ordered RbLa₃Sn₀.₅Ge₀.₅Te₃ [Fm3̄m, No. 225] | r²SCAN+rVV10 | mean atomic volume: 35.5 A^3/atom
MnS [Ibam, No. 72] | r2SCAN meta-GGA | mean atomic volume: 21.9 A^3/atom; vs measured: MnS (F-43m): volume 21.95 Å³/atom (diffraction)
AlHgSiSb₃ [P3m1, No. 156] | r²SCAN+rVV10 | mean atomic volume: 27.7 A^3/atom
In₂Co₂Si₃ [R3̄m, No. 166] | r2SCAN meta-GGA (remark: the magnetic order is undecided) | maximum local magnetic moment: 0.66 Bohr magnetons | magnetisation μ0M: 0.03 T | modulus of the electron spin polarization P(EF): 17 % | E(lowest non-FM order) − E(FM): 0.0 meV per magnetic atom
Ni7B [P4/mbm] | r2SCAN meta-GGA (remark: the magnetic order is undecided) | maximum local magnetic moment: 0.82 Bohr magnetons | magnetisation μ0M: 0.53 T | modulus of the electron spin polarization P(EF): 60 % | E(lowest non-FM order) − E(FM): 0.0 meV per magnetic atom
InK₃As₂ [Ibam, No. 72] | r²SCAN+rVV10 | mean atomic volume: 32.9 A^3/atom
CaNi4O8 [F-43m], no spin | r2SCAN meta-GGA | E_form: -1.21 eV/atom
Ni₃CoScAs₄ [P2₁/m, No. 11] | r²SCAN+rVV10 | mean atomic volume: 14.6 A^3/atom
AlRhMn₆ [Amm2, No. 38] | r2SCAN meta-GGA | bulk modulus: 102 GPa
NiMo₅P₂ [P4̄, No. 81] | r²SCAN+rVV10 | E_form: -0.38 eV/atom
Zr₂Cu₂O₅ [P1̄, No. 2] | r2SCAN meta-GGA | calculated band gap: 1.39 eV
RuAs4 [I222], no spin | r²SCAN+rVV10 | density: 6.52 g/cm^3 | atomisation energy per atom: 3.95 eV/atom | DOS at the Fermi level: 0.402 per eV per atom